Crystal  Symmetry  System  Functional  Remark  Result  measured
In2Ga3AlSb6  Cm, #8  -  DFT-r2SCAN  -  density 5.345 g/cm³; mean distance to the nearest neighbour 2.686 Å; lattice constant a 23.00 Å; lattice constant b 4.426 Å; lattice constant c 7.300 Å; β of the conventional cell 90.02 °  -
wurtzite GaAs  -  (10-10) slab, thickness t = 6.9 Å  DFT-PBE  doubtful: it includes the strain energy of another functional's geometry  surface energy 0.5 J/m²  GaAs (zinc-blende, F-43m): surface energy = 0.86 J/m² ((110) face)
SiGe5C6  P31m, #157  -  PET-OMat-S (machine-learned potential)  -  volume 12 Å³ per atom  -
Ba3Zr2TiO9  P-3m1, #164  -  DFT-PBE  -  elastic Debye temperature 537.1 K  -
PtPdSi  F-43m, #216  (110) slab, thickness t = 8.1 Å  DFT-PBE  -  mean distance to the nearest neighbour 2.440 Å; distance between the film's outermost nuclei 6.059 Å; shortest distance between two atoms 2.415 Å  -
HfZrTi2O8  P-1  -  DFT-PBEsol  -  volume 11 Å³ per atom  -
NaScZn4N4  P2/m, #10  (100) slab, thickness t = 11.5 Å  PBE0  -  electron affinity 1.8 eV  -
InSe  R3m, #160  freestanding sheet, 2-layer stack  r2SCAN+rVV10  -  electron affinity 4.5 eV  InSe (layered, R3m): electron affinity = 4.45 eV (few layers)
NaI  Fm-3m, #225  selenium dopant on an iodine site, substitution level 1/16  DFT-PBEsol  -  lattice constant a 6.364 Å; mean distance from the doped site to its 6 nearest neighbours 3.054 Å; change in volume per atom -1.288 %  -
Zr3S2Se4  P-3m1, #164  neutral vacant zirconium site (next to 6 Se), 36-atom cell, μi = μi(pure element)  SevenNet-l3i5+D3(BJ) (machine-learned potential)  -  formation energy 6.9 eV  -
ordered Sn0.25Si0.25Ge0.5  Pm, #6  neutral vacant germanium site (site 1 of 6), 24-atom cell, μi = μi(pure element)  DFT-r2SCAN  -  formation energy 1.5 eV  -
tetradymite-type Sb2SeTe2  R-3m  -  PBE+D3(BJ)  -  volume 30 Å³ per atom  volume = 30.32 Å³/atom (302 K, diffraction)
Pt3Se4Te2  C2/m, #12  -  MACE-MPA-0 (machine-learned potential)  -  volume 24 Å³ per atom  -
9R-ZnS  -  -  DFT-HSE06  -  calculated smallest direct gap 3.305 eV  ZnS (sphalerite, F-43m): band gap = 3.6 eV (at Γ)
Ba6PbSnO2  P4/mmm  -  PBE+D3  -  volume 33 Å³ per atom  -
InGaZnO4  R3m, #160  lithium dopant on a zinc site, substitution level 1/4  DFT-PBEsol  -  net spin moment of the cell 0.999 μB; largest spin moment on one atom 0.144 μB  -
CoWP  Pnma  (010) surface, 7.5 Å film  DFT-PBE  -  density of states within about 0.2 eV of the Fermi level 0.977 states/eV per atom  -
ordered SnSe0.2Te0.8  R-3m, #166  -  PET-OMat-S (machine-learned potential)  -  volume 32 Å³ per atom  -
ZrTiO4  Pnc2  -  DFT-PBE  -  lattice constant a 5.071 Å; lattice constant b 4.826 Å; lattice constant c 5.717 Å; density 4.820 g/cm³; mean distance to the nearest neighbour 1.923 Å; mean distance from Zr to its 6 nearest neighbours 2.113 Å  ZrTiO4 (orthorhombic, Pbcn): density = 5.15 g/cm³ (theoretical density from unit cell)
SnGe2SeTe2  P3m1, #156  (010) slab, thickness t = 8.5 Å  vdW-DF  -  ionization potential 4.8 eV  -
Sn8Se5S3  Cm  -  DFT-r2SCAN  -  hole mass (harmonic mean over directions) 0.257 m_e  -
ordered NiGe0.5Si0.5  P21/m, #11  (001) slab, thickness t = 17.0 Å  DFT-r2SCAN  -  density of states within about 0.2 eV of the Fermi level 0.323 states/eV per atom  -
ScInO3  R32  neutral Sc interstitial, 40-atom cell  DFT-PBEsol  -  largest shift of a host atom 3.023 Å  -
Pb2CaWO6  I4/m  -  DFT-r2SCAN  -  mean electron effective mass 0.85 electron masses  -
La2Ru6Si3Ge  P-6m2  -  PET-OMAD-S (machine-learned potential)  -  highest zone-centre vibration of the computed cell 436.9 cm⁻¹  -
TaWS2Se2  P3m1  P substituting for S (next to 3 W), 25% P  DFT (LDA)  -  density of states within about 0.4 eV of the Fermi level 0.253 states/eV per atom  -
Ni2Cu5  C2/m, #12  -  EAM (force field)  -  volume 12 Å³ per atom  -
ordered IrSi0.25Ge0.75  R3, #146  neutral germanium-on-silicon antisite defect, 32-site supercell  DFT-r2SCAN  -  density of states within about 0.4 eV of the Fermi level 0.181 states/eV per atom  -
SnPtSe4  P-3m1, #164  chlorine dopant on a selenium site (next to 3 Sn), substitution level 1/16  PBE+D3(BJ)  -  density of states within about 0.4 eV of the Fermi level 0.274 states/eV per atom  -
HfNi2Si2  I4/mmm, #139  (100) slab, thickness t = 7.4 Å  DFT-PBE  -  work function 4.7 eV  -
ScGaAl2O6  Pm, #6  -  MACE-MPA-0 (machine-learned potential)  -  volume 11 Å³ per atom  -
ZnHgSSe  R3m  (11-20) surface, 6.1 Å film  DFT-PBEsol  -  mean distance to the nearest neighbour 2.358 Å; distance between the film's outermost nuclei 4.459 Å; shortest distance between two atoms 2.252 Å  -